When MgZnAsF [P3m1] (at 4 GPa) is calculated with SevenNet-0 (machine-learned potential), the lowest optical phonon at the zone centre (negative if imaginary) is -84.61 cm⁻¹.
We ran rVV10 on PbGe₅C₂ [P3m1] (under 4 GPa) (remark: doubtful: the k-mesh, or the interpolation on it, may be too coarse) and found that its density of states within about 0.2 eV of the Fermi level is 0.236 states/eV per atom.
When Ag₃Se₂ [P4̄2₁m] is calculated with PET-OMat-S (machine-learned potential), the bulk modulus is 53 GPa.
When wurtzite InP [P63mc] is calculated with GFN1-xTB (tight binding), the elastic constant C44 is 20.26 GPa, the Poisson's ratio (Hill average) is 0.335, the Vickers hardness (empirical estimate) is 3.786 GPa, the longitudinal speed of sound in a polycrystal is 4.725 km/s, the transverse speed of sound in a polycrystal is 2.352 km/s and the elastic Debye temperature is 262.9 K. Experiment gives InP (F-43m) a Knoop hardness of 5.4 GPa, a longitudinal speed of sound of 5.13 km/s and a transverse speed of sound of 3.08 km/s. Experiment gives InP (zincblende, F-43m) a Poisson's ratio of 0.37 (single crystal, 300 K, stress and strain within (111) plane, derived from measured elastic constants, ultrasound velocity) and a Debye temperature of 321 K (300 K).
When wurtz-stannite Li₂CdSnS₄ (biaxial ε∥ = -1.5%, (010) plane) is calculated with mBJ, the hole mass (harmonic mean over directions) is 0.896 m_e.
When TiSiO₄ (titanium orthosilicate) [P2] (+3% axial strain along [001] at fixed cross-section) is calculated with rigid-ion Morse (force field), the energy relative to the unstrained cell is 3.187 meV/atom and the uniaxial stress, positive in tension is 2.284 GPa.
When K₃NbO₈ [I4̄2m] is calculated with DFT (PBEsol), the volume is 15 Å³ per atom.
When a nanosheet of Mn₂FeO₆ is calculated with vdW-DF-cx (remark: not the ground state), the density of states within about 0.2 eV of the Fermi level is 0.646 states/eV per atom, the spin polarisation near the Fermi level is -99.97 % and the largest spin moment on one atom is 2.726 μB.
We ran PW91 on Ni (nickel) and found that its density of states within about 0.2 eV of the Fermi level is 1.675 states/eV per atom, its mean Fermi velocity is 2.817 10⁵ m/s, its spin polarisation near the Fermi level is -79.32 % and its largest spin moment on one atom is 0.679 μB. Experiment gives Ni (Fm-3m) an ordered moment of 0.6 μB (for Ni, reduced to saturation at 0 K).
When Nb₂Zr₂TiN₅ [R3̄m] is calculated with DFT (PBE) (remark: doubtful: the k-mesh, or the interpolation on it, may be too coarse), the density of states within about 0.2 eV of the Fermi level is 0.359 states/eV per atom.
When a sheet of BN is calculated with r2SCAN+rVV10, the electron affinity is 0.9 eV.
When Co₂Ti₂SiGe [P6̄m2] (in the unit cell of Co₂Ni₂SiGe) is calculated with DFT (LDA), the density of states within about 0.2 eV of the Fermi level is 1.234 states/eV per atom and the largest spin moment on one atom is 0.000 μB.
When In₄S₃Te₃ [C2/m] (under 3 GPa) is calculated with DFT (LDA), the calculated band gap is 0.0 eV.
When ZrVSi₂ [P2₁/m] is calculated with DFT (PBEsol), the density of states within about 0.2 eV of the Fermi level is 0.627 states/eV per atom.
We ran HSE06@PBE on GaAl2N3 [P-3m1] (+3.6% biaxial strain in the (10-10) plane, other dimensions held) and found that its calculated band gap is 3.3 eV. In the lab, GaAl2N3 (alloy, P63mc) shows a band gap of 4.87 eV (film, optical transmittance and reflectance).
We ran DFT (PBE) on SrHfCO [R3m] (biaxial ε∥ = -0.8%, (0001) plane) and found that its energy relative to the unstrained cell is 1.909 meV/atom and its mean in-plane stress, positive in tension is -2.430 GPa.
We ran PET-OMat-S (machine-learned potential) on Zr₂MoN₃ [P3̄m1] (remark: without LO-TO splitting) and found that its highest zone-center phonon frequency is 520 cm⁻¹.
When PbCl₂ (lead(II) chloride) [Fm3̄m] (+3% uniaxial deformation along [110]) is calculated with hybrid DFT (HSE06), the calculated smallest direct gap is 5.161 eV. In the lab, unstrained PbCl2 (orthorhombic, Pnma) shows a band gap of 4.86 eV (5 K, from n=1 and n=2 excitons, assumed hydrogenic, exciton series).
When WSSe [P6̄m2] is calculated with GFN1-xTB (tight binding), the volume is 18 Å³ per atom.
When YSc5In2N8 [R3m] (+3% uniaxial strain along [11-20]) is calculated with DFT (r2SCAN), the volume is 12 Å³ per atom.
We ran DFT (PBE) on InN (indium(III) nitride) [P6̄m2] and found that its volume is 14 Å³ per atom. As measured, InN (P63mc) has a volume of 15.39 Å³/atom (diffraction).
We ran DFT (PBEsol) on GaAlAsSb [P3m1] (biaxial ε∥ = +1%, (0001) plane) and found that its volume is 26 Å³ per atom.
We ran PET-OMat-S (machine-learned potential) on Ag₃CuIn₄ [Pmm2] (remark: without LO-TO splitting) and found that its highest zone-center phonon frequency is 154 cm⁻¹.
When SrW₆O₁₈ [P6/mmm] is calculated with DFT (LDA) (remark: doubtful: it includes the strain energy of another functional's geometry), the formation energy is -2.6 eV per atom.